Calculated properties

monoclinic Rb<sub>3</sub>CsAg<sub>2</sub>Bi<sub>2</sub> (Pm) | HSE06 hybrid DFT | calculated E<sub>g</sub> (direct): 1.415 eV
monoclinic Co<sub>2</sub>NiAg (P2<sub>1</sub>/m) | EAM (force field) | V/N: 12.9 Å^3/atom
orthorhombic InSbS<sub>3</sub> (Cmc2<sub>1</sub>) | SevenNet-l3i5+D3(BJ) (machine-learned potential) | formation energy: -0.48 eV/atom
cubic HfFe<sub>4</sub>Zr (F-43m), under uniaxial strain of -2% in the [001] direction | PBEsol+DMFT | largest local d moment surviving at long times in the paramagnet: 0.750 μ_B | maximum short-time (τ = 0) d-shell moment: 1.937 μ_B | effective mass enhancement: 1.893
Ga2CS (P-4m2) | PET-OMat-S (machine-learned potential) (remark: without LO-TO splitting) | highest optical phonon frequency at Γ: 611 cm⁻¹
L12 PdCu<sub>3</sub> (Pm-3m) | WC | calculated band-gap energy: 0.00 eV; vs observed: PdCu3 (Fm-3m): band gap 0 eV (a metal, no gap)
trigonal W<sub>2</sub>V<sub>2</sub>STe<sub>7</sub> (P3m1) | r²SCAN+rVV10 | lattice parameter along the a axis: 3.517 Å | lattice parameter c: 27.80 Å | density: 7.778 g/cc | average distance from each atom to its closest neighbor: 2.664 Å | shortest bond length from Te to its first coordination sphere: 2.686 Å | first-shell Te bond distance (max.): 2.740 Å
tetragonal Li<sub>10</sub>SiP<sub>2</sub>S<sub>12</sub> (P4<sub>2</sub>mc) | HSE06 hybrid DFT | calculated E<sub>g</sub> (direct): 3.629 eV | directionally averaged hole effective mass (harmonic mean): 2.572 m0
TaNbAs2 (Imm2), -2.4% biaxial strain in the (001) plane | HSE06 hybrid DFT | calculated band-gap energy: 0.00 eV
NiAgSn8 (C222) | r2SCAN meta-GGA | calculated band-gap energy: 0.00 eV
hexagonal TaNb<sub>2</sub>MoS<sub>8</sub> (P-6m2) | MS-B86bl (remark: doubtful: it includes the strain energy of another functional's geometry) | formation energy: -0.89 eV/atom
C16H8Br8GaS4Se8 (C2/c) | r²SCAN+D3(BJ) | V/N: 18.8 Å^3/atom; vs observed: volume 19.03 Å³/atom (293 K, diffraction)
orthorhombic Ti<sub>2</sub>Ru<sub>7</sub> (Fmmm), under uniaxial strain of +0.5% in the [001] direction | CHGNet 0.3.0 (machine-learned potential) | strain-induced change in total energy: 0.181 meV/atom | tension-positive uniaxial stress: 0.807 GPa
triclinic Sr<sub>2</sub>Te<sub>3</sub> (P-1) | PET-MAD-S 1.6 (machine-learned potential) | V/N: 37.7 Å^3/atom
monoclinic Hf<sub>3</sub>TiRh<sub>4</sub>Si<sub>4</sub> (Pm) | r2SCAN meta-GGA | electronic density of states near the Fermi level (within about 0.4 eV): 0.611 states/eV per atom
rhombohedral V<sub>3</sub>RhGaTe<sub>8</sub> (R3m) | DFT (PBEsol) | magnetic moment: 0.13 μB/atom
monoclinic In<sub>3</sub>B<sub>2</sub>As<sub>4</sub>Sb (Cm) | DFT (PBEsol) | V/N: 22.5 Å^3/atom
rhombohedral P<sub>8</sub>Te<sub>9</sub> (R-3m) | rev-vdW-DF2 | V/N: 24.4 Å^3/atom
monoclinic TaNb<sub>3</sub>Co<sub>4</sub>P<sub>4</sub> (Pm) | r2SCAN meta-GGA | V/N: 12.6 Å^3/atom
Au5Al (P4/mmm), +1.6% biaxial strain in the (001) plane | DFT (PBEsol) | V/N: 17.0 Å^3/atom
tetragonal La<sub>4</sub>CoBi<sub>2</sub> (I4/mmm) | DFT (PBEsol) | lowest ω<sub>opt</sub>(Γ) (< 0 if imaginary): 48.66 cm⁻¹
Pd7PbSb2 (Fmmm), on the lattice of Pd7PbAs2 | r²SCAN+SOC (remark: doubtful) | electronic density of states near the Fermi level (within about 0.2 eV): 0.394 states/eV per atom
monoclinic FeCo<sub>3</sub>Si<sub>2</sub> (C2/m), under an applied pressure of 5 GPa | DFT (PBEsol) | V/N: 10.3 Å^3/atom
Bi2Ag3Ce (P-3m1) | DFT (PBEsol) | density: 10.40 g/cc | average distance from each atom to its closest neighbor: 2.937 Å | lattice parameter along the a axis: 4.718 Å | lattice parameter c: 7.303 Å | average of the 10 shortest interatomic distances from the Bi site: 3.134 Å